DFT results

r2SCAN run on tetragonal Rb3Ca2F7 in I4/mmm finished: K_0 = 45 GPa
r2SCAN run on tetragonal DyZrSb in I4/mmm finished: K_0 = 81 GPa
r2SCAN run on WC-type niobium nitride finished: K_0 = 332 GPa [experimental value: NbN (hexagonal epsilon-NbN, P63/mmc): bulk modulus = 373.3 GPa (ceramic, 300 K, ultrasonic interferometry)]
r²SCAN+rVV10 run on cubic CuMg3Hg12S16 in I-43m finished: K_0 = 63 GPa
r2SCAN run on orthorhombic Pb2IrO6 in Pnnm finished: K_0 = 86 GPa
r2SCAN run on Pd2BiTe in P-6m2 finished: K_0 = 102 GPa
r2SCAN run on rhombohedral Yb2Zn17 in R-3m finished: K_0 = 86 GPa
r2SCAN run on NaCl-type dysprosium antimonide finished: K_0 = 66 GPa
r2SCAN run on tetragonal Tb5Ag2Bi in I4/mcm finished: K_0 = 60 GPa
r2SCAN run on cubic Pd2CdAl in Fm-3m finished: K_0 = 149 GPa
r2SCAN run on monazite-type bismuth phosphate finished: K_0 = 108 GPa [experimental value: bulk modulus = 117 GPa (high-pressure powder X-ray diffraction)]
r2SCAN run on L12 LaPb3 in Pm-3m finished: K_0 = 52 GPa
r2SCAN run on tetragonal MgCu2Ga3 in P4mm finished: K_0 = 75 GPa
r2SCAN run on tetragonal Pt8Sn in I4/mmm finished: K_0 = 252 GPa
r²SCAN+rVV10 run on tetragonal Mg23Zn8WTe32 in P-42m finished: K_0 = 42 GPa
r2SCAN run on monazite-type terbium phosphate finished: K_0 = 139 GPa